Simulation summary

## monoclinic Sc$_{5}$GaN$_{6}$ (space group C2/m, no. 12)
SevenNet-0+D3(BJ) (machine-learned potential) results
remark: without LO-TO splitting
highest phonon wavenumber at q = 0 (without LO–TO splitting): 689 1/cm

## MnFeGa4O8 (space group F-43m)
PET-OMat-S (machine-learned potential) results
remark: not the ground state; without LO-TO splitting
highest phonon wavenumber at q = 0 (without LO–TO splitting): 664 1/cm

## trigonal CdPbTe$_{2}$ (space group P3m1, no. 156)
r2SCAN results
electron band mass: 0.33 m0

## monoclinic zinc pyroarsenate (Zn$_{2}$As$_{2}$O$_{7}$) (space group C2/m, no. 12), -1% (010) biaxial strain
r2SCAN results
theoretical lowest direct band-gap energy E$_{dir}$: 3.191 eV

## Sc3GaN4 (space group R-3m), on the lattice of Sc3InN4
HSE06+D3(BJ) results
theoretical lowest direct band-gap energy E$_{dir}$: 2.765 eV

## hexagonal MnRu$_{3}$B$_{2}$C$_{2}$ (space group P$\bar{6}$m2, no. 187)
LDA results
remark: doubtful
magnetic moment per atom: 0.0 μB/atom

## In2AlN3 (space group P-3m1)
vdW-DF-cx results
remark: without LO-TO splitting
highest phonon wavenumber at q = 0 (without LO–TO splitting): 604 1/cm

## In8P5Sb3 (space group Pm)
PBE+D3(BJ) results
remark: doubtful: it includes the strain energy of another functional's geometry
formation energy per atom: -0.1 eV/atom

## monoclinic HfZrCN (space group P2/m, no. 10), ordering with P2/m symmetry, 25% of pairs unlike
PBEsol results
lattice constant a: 5.610 Å
cell parameter along the b axis: 3.243 Å
unit-cell parameter c: 10.76 Å
mass per unit volume: 10.19 g/cm3
average nearest-neighbor distance: 2.280 Å
angle between the a and c axes of the conventional cell: 99.97 °

## anatase-type zirconium oxide, -3% (110) biaxial strain
LDA results
static dielectric constant ε$_{0}$: 15
experiment: ZrO2 (phase not stated): static permittivity 25 (gate dielectric)

## tetragonal Li₂PdI₆ (space group I4/mmm), under 1 GPa
LDA results
average volume per atom: 31 Å³/atom

## trigonal In$_{6}$Al$_{2}$P$_{7}$As (space group P3m1, no. 156), at the lattice parameters of Ga$_{6}$Al$_{2}$P$_{7}$As
PBEsol results
m$_{h}$* (harmonic average over directions): 0.325 m0

## tetragonal Sc$_{3}$InGaN$_{5}$ (space group I4mm, no. 107)
PBEsol results
lattice constant a: 3.162 Å
unit-cell parameter c: 22.34 Å
mass per unit volume: 5.790 g/cm3
average nearest-neighbor distance: 2.165 Å
shortest center-to-vertex distance in the Sc coordination polyhedron: 2.123 Å
first-shell Sc bond distance (max.): 2.338 Å

## rhombohedral BST 50/50 (BaSrTi$_{2}$O$_{6}$) (space group R3m, no. 160), +1% (0001) biaxial strain
PBEsol+U results
m$_{h}$* (harmonic average over directions): 1.232 m0

## delta-caesium lead iodide (space group Pnma, no. 62)
PBEsol results
lattice constant a: 10.43 Å
cell parameter along the b axis: 4.763 Å
unit-cell parameter c: 17.64 Å
mass per unit volume: 5.462 g/cm3
average nearest-neighbor distance: 3.294 Å
closest interatomic contact involving lead: 3.079 Å
experiment: a = 8.864, b = 12.484, c = 8.578 Å (295 K, diffraction, on the paper's own axes)

## GaInAs2 (space group P-4m2), on the lattice of GaInP2
PBE results
theoretical band gap E$_{g}$: 0.6 eV
experiment: Ga0.5In0.5As (alloy, F-43m): band gap 0.72 eV (polycrystal, 300 K, direct, n = 5e16 to 2.5e18 cm-3, photoconductivity)

## monoclinic Ge$_{5}$SSe$_{2}$Te$_{2}$ (space group Cm, no. 8), -3% (001) biaxial strain
PET-OMAD-S (machine-learned potential) results
E(ε) − E(0): 7.653 meV/atom
⟨σ$_{∥}$⟩ (tension positive): -1.656 GPa

## rhombohedral CsO$_{3}$Cl (space group R3m, no. 160), -1.5% (11$\bar{2}$0) biaxial strain
PET-OMat-S (machine-learned potential) results
average volume per atom: 21 Å³/atom
experiment: unstrained CsO3Cl (R3m): volume 19.67 Å³/atom (298 K, diffraction)

## BiSbO4 (space group Cmmm)
PBEsol results
theoretical lowest direct band-gap energy E$_{dir}$: 1.816 eV

## orthorhombic HfTa$_{3}$Si$_{8}$ (space group Amm2, no. 38)
PET-OMAD-S (machine-learned potential) results
compression modulus: 157 GPa

## tetragonal EuGa$_{4}$ (space group I4/mmm, no. 139), +1.5% (001) biaxial strain
PBE results
lattice constant a: 4.497 Å
unit-cell parameter c: 10.48 Å
mass per unit volume: 6.748 g/cm3
average nearest-neighbor distance: 2.733 Å
shortest center-to-vertex distance in the Eu coordination polyhedron: 3.415 Å
first-shell Eu bond distance (max.): 3.453 Å
experiment: unstrained EuGa4 (BaAl4-type tetragonal, I4/mmm): a = 4.396, c = 10.661 Å (300 K, powder XRD)

## wurtzite copper(I) hydride
GW (G0W0@LDA) results
theoretical lowest direct band-gap energy E$_{dir}$: 1.819 eV

## orthorhombic TaTiRu$_{2}$Rh$_{2}$Co$_{2}$ (space group Pmmm, no. 47), -2.4% (001) biaxial strain
PET-OMAD-S (machine-learned potential) results
average volume per atom: 13 Å³/atom

## tetragonal Ba$_{2}$MgCl$_{4}$I$_{2}$ (space group I4/mmm, no. 139)
LDA results
m$_{h}$* (harmonic average over directions): 1.229 m0